Calculations on Li (Im-3m) with WC (remark: doubtful: it includes the strain energy of another functional's geometry) yield an energy relative to the R-3m structure of 2.82 meV/atom.
Calculations on tetragonal MnFePd2 (I-4m2, #119) with GGA-PBE (remark: not the ground state) yield a volume of 14.5 Å³/atom.
With PBE+U, we obtain for Cs5RbMn2O5 (Cm) a volume of 27.5 Å³/atom.
With GFN1-xTB (tight binding), we obtain for trigonal SnSi2 (P3m1, #156) a volume of 25.2 Å³/atom.
With EAM (force field), we obtain for WMo2 (Fmmm) a volume of 15.8 Å³/atom.
With r²SCAN, we obtain for monoclinic Ge2Sb2S2Te3 (Cm, #8) (at a pressure of 4 GPa) a longest distance from Sb to its first shell of neighbours of 3.146 Å and a change in volume of -12.63 %.
Calculations on Ge3Si3N8 (P-6) with PET-OMat-S (machine-learned potential) yield a volume of 11.6 Å³/atom.
With rigid-ion Morse (force field), we obtain for Sc2GeSiO7 (Cm) (+1.6% biaxial strain in the (010) plane) an energy relative to the unstrained cell of 4.111 meV/atom and a mean in-plane stress, positive in tension of 3.389 GPa.
With GGA-PBEsol, we obtain for monoclinic ZrSi2O6 (C2, #5) a formation energy of -3.00 eV/atom.
In the lab, Ag (cubic close-packed, Fm-3m) at ambient pressure shows a density of 10.5 g/cm³. In the lab, Ag (fcc, Fm-3m) at ambient pressure shows a = 4.085 Å. Calculations on fcc silver (at a pressure of 6 GPa) with GGA-PBEsol yield a lattice constant a of 3.991 Å, a density of 11.27 g/cm³, a mean distance to the nearest neighbour of 2.822 Å, a shortest distance from Ag to its first shell of neighbours of 2.822 Å, a longest distance from Ag to its first shell of neighbours of 2.822 Å and a change in volume of -4.356 %.
Calculations on monoclinic TaNbO5 (Cm, #8) with GGA-PBEsol yield a volume of 13.8 Å³/atom.
Calculations on orthorhombic Hf2NiCu (Amm2, #38) with GGA-PBEsol yield a lattice constant a of 4.066 Å, a lattice constant b of 3.225 Å, a lattice constant c of 9.814 Å, a density of 12.37 g/cm³, a mean distance to the nearest neighbour of 2.612 Å and a shortest distance from Hf to its first shell of neighbours of 2.670 Å.
Calculations on orthorhombic SnZr3O8 (Amm2, #38) (at the lattice parameters of CeZr3O8) with GGA-PBEsol yield a mean distance to the nearest neighbour of 2.067 Å and a mean distance from the Sn site to its 8 nearest neighbours of 2.261 Å.
Calculations on trigonal AlBN2 (P3m1, #156) (-3.6% biaxial strain parallel to (0001)) with PW91 (remark: doubtful: it includes the strain energy of another functional's geometry) yield an energy relative to the unstrained cell of 39.77 meV/atom.
Experimentally, unstrained Mg3As2 (cubic, Ia-3) has a band gap of 2.6 eV. With GGA-PBE, we obtain for β-magnesium arsenide (+1% biaxial strain parallel to (10-10)) a theoretical smallest direct gap of 0.958 eV.
Calculations on rhombohedral Mg2SnGeO6 (R3, #146) (ε = +2% along [11-20], all other strain components zero) with revPBE+D3 yield a theoretical smallest direct gap of 2.974 eV.
Calculations on rhombohedral Hf2Zr2WC5 (R-3m, #166) with PET-OMAD-S (machine-learned potential) yield a volume of 11.9 Å³/atom.
Calculations on AgNCO (R3m) (on the lattice of NaNCO) with GGA-PBEsol yield a mean distance to the nearest neighbour of 1.483 Å and a mean distance from the Ag site to its 6 nearest neighbours of 2.473 Å.
In the lab, SrB6 (Pm-3m) shows a formation enthalpy of -50.4 kcal/mol (298 K). Calculations on SrB6 (Pm-3m) with MACE-MPA-0 (machine-learned potential) yield a formation energy of -0.47 eV/atom.
Calculations on rhombohedral CdSnPSb (R3m, #160) (at a pressure of 2 GPa) with GGA-PBEsol yield a density of states within about 0.2 eV of the Fermi level of 0.372 states/eV per atom.
As measured, TiPt3 (Pm-3m) has a volume of 14.80 Å³/atom (diffraction). With PET-OMAD-S (machine-learned potential), we obtain for Cu3Au-type TiPt3 a volume of 14.8 Å³/atom.
Calculations on rhombohedral Tl3SbTe3 (R3m, #160) (+1.5% shear deformation between [1-100] and [0001]) with PW91 yield a hole mass (harmonic mean over directions) of 0.556 m_e.
With GGA-PBEsol, we obtain for TiAs (P63/mmc) (+3% shear strain between [1-100] and [11-20]) a mean distance to the nearest neighbour of 2.527 Å, a shortest distance from As to its first shell of neighbours of 2.500 Å and a longest distance from As to its first shell of neighbours of 2.627 Å.
With LDA, we obtain for hexagonal V2WMoTe8 (P-6m2, #187) a magnetic moment of 0.12 μB/atom.
Calculations on orthorhombic MgZn2Se3 (Imm2, #44) with LDA yield a density of 4.732 g/cm³, a mean distance to the nearest neighbour of 2.436 Å, a lattice constant a of 4.006 Å, a lattice constant b of 12.05 Å, a lattice constant c of 5.697 Å and a mean distance from the Se site to its 4 nearest neighbours of 2.461 Å.
Experimentally, Ba2FeGe2O7 (P-421m) has a = 8.475, c = 5.496 Å (melilite type, X-ray diffraction). Calculations on tetragonal Ba2FeGe2O7 (P-42_1m, #113) with PBE+U yield a lattice constant a of 8.586 Å and a lattice constant c of 5.566 Å.
In the lab, unstrained SrTiO3 (cubic perovskite, Pm-3m) shows a band gap of 3.2 eV. Calculations on cubic SrTiO3 (Pm-3m) (+1% uniaxial strain along [110]) with HSE yield a theoretical band gap of 3.30 eV.
Calculations on Ni2SeO (P4/mmm) (at 7.5 GPa) with LAK (remark: doubtful) yield a volume of 13.1 Å³/atom.
With GFN1-xTB (tight binding), we obtain for trigonal In2Ga3AlN6 (P3m1, #156) a volume of 14.2 Å³/atom.
Calculations on KIn2Cl3 (Immm) with GGA-PBE (remark: doubtful) yield an electron effective mass of 0.50 m_e.
With PBE+D3(BJ), we obtain for rhombohedral BiSbTe3 (R3m, #160) (-0.75% biaxial strain parallel to (0001)) an energy relative to the unstrained cell of 0.783 meV/atom and a mean in-plane stress, positive in tension of -0.515 GPa.
With GGA-PBE, we obtain for tetragonal hafnia ((001) in-plane biaxial strain of +4.5%, no out-of-plane cell relaxation) (remark: doubtful) a hole mass (harmonic mean over directions) of 1.376 m_e.